{"formula": "NaZn₅V₅O₁₇(SO₄)", "sg": "P1", "xc": "r2SCANh", "formation energy per atom [eV/atom]": -2.1}
{"formula": "Co₂NiSn₃(010) surface", "sg": "Cmmm", "xc": "r2SCAN", "surface energy per unit area [J m⁻²]": 1.1}
{"formula": "CaOs₂Si₂", "sg": "I4/mmm", "xc": "r2SCAN", "formation energy per atom [eV/atom]": -0.6}
{"formula": "Zn₂(NH₂)F₃", "sg": "Cmcm", "xc": "HSE06", "calculated bandgap [eV]": 5.0}
{"formula": "chalcopyrite zinc tin arsenide", "sg": "I-42d", "xc": "HSE06", "calculated bandgap [eV]": 0.7, "lab value": "band gap 0.7 eV (polycrystal, thermal gap from Arrhenius slope of high-temperature conductivity)"}
{"formula": "RaSn₂O₅", "sg": "C2/c", "xc": "HSE06", "formation energy per atom [eV/atom]": -2.0}
{"formula": "Be₆TeS₅", "sg": "P3m1", "xc": "r2SCAN", "average volume per atom [Å³ per atom]": 16}
{"formula": "SrLuCuS₃", "sg": "Cmcm", "xc": "r2SCAN", "elastic shear modulus [GPa]": 24, "tensile modulus [GPa]": 65}
{"formula": "AgCu₉Be₅Si₅Te₂₀", "sg": "I-4", "xc": "r2SCAN+rVV10", "mass density [g/cm³]": 5.67, "signed distance to the hull of all other phases (positive above) [meV/atom]": 24, "cohesive energy [eV/atom]": 3.52}
{"formula": "ZrRuSe", "sg": "P4/nmm", "xc": "r2SCAN", "remark": "the magnetic order is undecided", "site magnetic moment (max.) [μ_B]": 0.64, "μ_0M_s [T]": 0.11, "magnitude of the spin polarisation P at the Fermi energy [%]": 2, "energy of the lowest non-ferromagnetic order relative to the ferromagnetic state [meV per magnetic atom]": 0.4}
{"formula": "Sc₂HfN₃", "sg": "P4/nmm", "xc": "LAK", "formation energy per atom [eV/atom]": -2.0}
{"formula": "Pd2AuIn", "sg": "I4/mmm", "case": "(213) surface", "xc": "r2SCAN", "vacuum work function [eV]": 4.6}